compound; space group; case; expt.; theory; result
cubic Cs2KMnF6; -; -; -; LDA; "isotropic shear modulus 21.6 GPa; Young's modulus (isotropic average) 56.4 GPa; polycrystalline Poisson's ratio ν 0.309"
Cu2ZnSiS4; Pmn21; -; volume 18.26 Å³/atom (296 K, diffraction); BEEF-vdW; V/N 18.8 Å3/atom
rhombohedral Na2Mg(CO3)2; R-3, no. 148; -; volume 10.52 Å³/atom (diffraction); r2SCAN+D4; V/N 10.3 Å3/atom
tetragonal TlAgTe2; I-4m2, no. 119; -; a = 3.92, c = 15.22 Å (298 K); revPBE+D3; "a 3.340 angstrom; c 19.674 angstrom"
cristobalite-type BPO4; I-4; -; -; RPBE; εs 5.1
tenorite (CuO); -; -; volume 10.13 Å³/atom (diffraction); BEEF-vdW; V/N 11.5 Å3/atom
Cs2HgSe2; Pbam; on the r2SCAN+rVV10 structure; optical gap 3.0 eV (at an unstated temperature, by diffuse reflectance, on a powder); QSGW with the vertex; calculated electronic band gap 3.97 eV
chalcopyrite CuAlSe2; -; -; volume 21.54 Å³/atom (diffraction); BEEF-vdW; V/N 22.7 Å3/atom